DFT (PBE) gives MgSnS2 (#123) (on the lattice of MgSnSe2) an elastic constant C33 of 69.99 GPa, an elastic constant C44 of 26.15 GPa, a Poisson's ratio (Hill average) of 0.194, a longitudinal speed of sound in a polycrystal of 4.469 km/s, a transverse speed of sound in a polycrystal of 2.754 km/s and an elastic Debye temperature of 310.4 K.
DFT (PBE) gives Sc3LaO6 (#146) an elastic constant C33 of 194.4 GPa, an elastic constant C44 of 64.31 GPa, a Poisson's ratio (Hill average) of 0.301, a longitudinal speed of sound in a polycrystal of 7.068 km/s, a transverse speed of sound in a polycrystal of 3.772 km/s and an elastic Debye temperature of 533.6 K.
DFT (PBE) gives ordered Ta0.5Nb0.5N (#187) an elastic constant C33 of 797.7 GPa, an elastic constant C44 of 231.9 GPa, a Poisson's ratio (Hill average) of 0.216, a longitudinal speed of sound in a polycrystal of 7.501 km/s, a transverse speed of sound in a polycrystal of 4.516 km/s and an elastic Debye temperature of 669.0 K.
r²SCAN+D3(BJ) gives ordered NaAgSe0.5Te0.5 (#99) an elastic constant C33 of 64.77 GPa, an elastic constant C44 of 14.78 GPa, a Poisson's ratio (Hill average) of 0.313, a longitudinal speed of sound in a polycrystal of 3.328 km/s, a transverse speed of sound in a polycrystal of 1.738 km/s and an elastic Debye temperature of 203.7 K.
DFT (PBEsol) predicts that ScTaC2 (#166) has an elastic constant C33 of 454.8 GPa and an elastic constant C44 of 189.9 GPa.
r2SCAN meta-GGA predicts that chalcopyrite MgSiAs2 has an elastic constant C33 of 77.65 GPa, an elastic constant C44 of 47.83 GPa, a Poisson's ratio (Hill average) of 0.289, a longitudinal speed of sound in a polycrystal of 5.530 km/s, a transverse speed of sound in a polycrystal of 3.014 km/s and an elastic Debye temperature of 350.0 K.
DFT (PBE) predicts that PbSiGe2 (#115) has an elastic constant C33 of 78.18 GPa and an elastic constant C44 of 36.60 GPa.
DFT (PBEsol) predicts that BaZrP2O8 (P-3m1) has an elastic constant C33 of 82.37 GPa and an elastic constant C44 of 43.31 GPa.
DFT (PBE) predicts that ordered Ga0.5Al0.5As (#156) has an elastic constant C33 of 140.3 GPa, an elastic constant C44 of 32.01 GPa, a Poisson's ratio (Hill average) of 0.246, a Vickers hardness (empirical estimate) of 5.928 GPa, a longitudinal speed of sound in a polycrystal of 5.189 km/s and a transverse speed of sound in a polycrystal of 3.011 km/s.
DFT (PBE) gives CaMgNH (#109) an elastic constant C33 of 95.99 GPa, an elastic constant C44 of 54.33 GPa, a Poisson's ratio (Hill average) of 0.183, a longitudinal speed of sound in a polycrystal of 7.620 km/s, a transverse speed of sound in a polycrystal of 4.748 km/s and an elastic Debye temperature of 652.6 K.
DFT-LDA gives Bi2Te3 (#166) (at 4.5 GPa) an elastic constant C33 of 96.08 GPa and an elastic constant C44 of 62.67 GPa. Experiment gives Bi2Te3 (R-3m) at ambient pressure a C33 of 52 GPa (Brillouin scattering near the c axis) and a C44 of 25 GPa (Brillouin scattering near the c axis).
PBE+U+D3(BJ) gives Cu2InScO4 (#164) an elastic constant C33 of 332.9 GPa, an elastic constant C44 of 12.72 GPa, a Poisson's ratio (Hill average) of 0.370, a longitudinal speed of sound in a polycrystal of 5.714 km/s, a transverse speed of sound in a polycrystal of 2.595 km/s and an elastic Debye temperature of 366.6 K.